Simulation summary

4H-SnS2 was studied in rev-vdW-DF2, where its mean atomic volume equals 23.1 A^3/atom.
Sc2Co5IrB4 (space group Cmmm) was studied in DFT-r2SCAN, where its crystallographic density Dx equals 8.145 g/cm^3, its average distance from each atom to its closest neighbor equals 2.170 angstrom, its lattice constant a equals 4.910 angstrom, its b-axis lattice constant equals 8.718 angstrom, its c-axis length equals 5.906 angstrom and its mean bond length at the Ir site for 4-fold coordination equals 2.148 angstrom.
Within PET-MAD-S 1.6 (machine-learned potential), rock-salt TiC (space group Fm-3m) (-1% uniaxial strain along [111]) is found to have a strain energy per atom of 1.383 meV per atom and a uniaxial stress (+ tensile, − compressive) of -4.203 GPa.
CsICl2 (space group P63/mmc) was studied in DFT-r2SCAN (remark: without LO-TO splitting), where its highest-frequency Γ mode without LO–TO splitting equals 276 cm-1.
Within DFT-r2SCAN, LaZnPO (space group R-3m) is found to have a crystallographic density Dx of 5.643 g/cm^3, an average distance from each atom to its closest neighbor of 2.420 angstrom, a lattice constant a of 4.029 angstrom, a c-axis length of 31.55 angstrom and a mean La-site bond distance (CN = 4) of 2.418 angstrom.
BaBiAs (space group P21/m) was studied in DFT-PBEsol, where its ΔHf equals -0.77 eV/atom.
Within PET-OMAD-S+D3(BJ) (machine-learned potential), Zn3ScAlS6 (space group R3m) is found to have a C44 of 23.47 GPa, a ν (Hill average) of 0.354, a longitudinal acoustic velocity (polycrystalline average) of 5.472 km s⁻¹, a vt (polycrystal) of 2.600 km s⁻¹ and a θD^el of 325.6 K.
Within PET-OMAD-S (machine-learned potential), alpha-SnS (space group Pnma) (at 4 GPa) is found to have a directionally averaged lattice thermal conductivity κL at 300 K of 2.884 W/mK and a directionally averaged lattice thermal conductivity at 300 K without isotope scattering of 2.926 W/mK. Experiment gives SnS (Pnma) at ambient pressure a thermal conductivity of 1.918 W/(m K) (polycrystal, 99% dense, 323 K, total conductivity from thermal diffusivity).